Calculated properties

karrooite (MgTi$_{2}$O$_{5}$), point defect $\mathrm{Fe_{Mg}}$, 1 of 6 replaced
functional: DD-RSH-CAM
remark: doubtful
calculated largest spacing between adjacent energy levels near the Fermi level: 3.324 eV
experimental value: undoped MgTi2O5 (pseudobrookite, Cmcm): band gap 3.4 eV

Sc2InN, (10-10) film, about 14 Å thick (on the ordered crystal's own axes), with Tl for the outermost In
functional: DFT-LDA
calculated bandgap: 0.00 eV

L12 Ni3Fe in Pm-3m, Mo substituting for Fe, 1 in 8
functional: r²SCAN
DOS near E$_{F}$ (about ±0.4 eV): 0.669 states/eV per atom
spin polarisation near the Fermi level: -46.04 %
cell spin magnetic moment: 37.31 μ_B
largest single-site spin moment (m$_{max}$): 3.281 μ_B

RbSrCl3 in Pnma
functional: GGA-PBEsol
remark: doubtful
hole effective mass m$_{h}$* harmonically averaged over directions: 1.550 m0

AlP3, (10-11) film, about 10 Å thick, with Ge for the outermost Al
functional: BEEF-vdW
vacuum work function: 4.63 eV

2H-TaS$_{2}$, point defect $\mathrm{La_{Ta}}$, 1 of 8 replaced
functional: r2SCAN+D3(BJ)
substitution energy: 0.92 eV

ZrMn$_{6}$Ge$_{6}$ in P6/mmm, point defect $\mathrm{Ga_{Ge}}$ (site 2 of 3), x_Ga = 16.7%
functional: DFT-LDA
DOS near E$_{F}$ (about ±0.4 eV): 0.788 states/eV per atom
spin polarisation near the Fermi level: 26.03 %
cell spin magnetic moment: 10.18 μ_B
largest single-site spin moment (m$_{max}$): 1.734 μ_B

Hf$_{2}$WAl$_{3}$ in R-3m
functional: MACE-MPA-0 (machine-learned potential)
G$_{VRH}$: 80.85 GPa
E$_{Hill}$: 204.8 GPa
C$_{11}$: 236.2 GPa
C$_{12}$: 103.8 GPa
C$_{13}$: 85.54 GPa
C$_{33}$: 294.7 GPa

PdAuBi$_{6}$ in R-3, (11-20) surface plane, 7.0 Å thick film
functional: HISS
calculated bandgap: 0.00 eV

BiTaO$_{4}$ in Pnc2
functional: evGW@r2SCAN
calculated largest spacing between adjacent energy levels near the Fermi level: 4.912 eV
calculated gap between the highest occupied and lowest unoccupied levels: 4.912 eV
experimental value: BiTaO4 (P-1): band gap 3.06 eV (powder, UV-vis diffuse reflectance)

Hg3Se2Te in Pmm2, neutral Se vacancy (site 1 of 3), 24-atom cell
functional: HSE
calculated largest spacing between adjacent energy levels near the Fermi level: 0.357 eV
calculated gap between the highest occupied and lowest unoccupied levels: 0.357 eV

RuRh$_{4}$ in I4/m, (001) surface plane, 7.5 Å thick film
functional: DFT-LDA
remark: doubtful: it includes the strain energy of another functional's geometry
γ$_{surf}$: 3.22 J/m^2

Ti$_{2}$WTa$_{2}$C$_{5}$ in R3m, point defect $\mathrm{Va_{C}}^{×}$ (next to 3 Ta and 3 W), 40-atom supercell, elemental reference states
functional: GGA-PBEsol
formation energy: -0.35 eV

Ga5As3Se3 in Pmm2, Ge substituting for As (site 1 of 2), 1 in 12
functional: HSE
calculated largest spacing between adjacent energy levels near the Fermi level: 1.356 eV
calculated gap between the highest occupied and lowest unoccupied levels: 0.000 eV
experimental value: undoped Ga2.5As1.5Se1.5 (alloy, sphalerite, F-43m): band gap 1.6 eV (conductivity and Hall vs temperature)

Cr3Si-type Ti$_{3}$Pt
functional: MS1
DOS near E$_{F}$ (about ±0.4 eV): 1.170 states/eV per atom

Mn$_{3}$SnC in Pm-3m, point defect $\mathrm{P_{C}}$, 1 of 8 replaced
functional: PBEsol+DMFT
largest long-lived d-shell local moment in the paramagnetic state: 3.152 μ_B
instantaneous d-shell moment (maximum over sites): 3.399 μ_B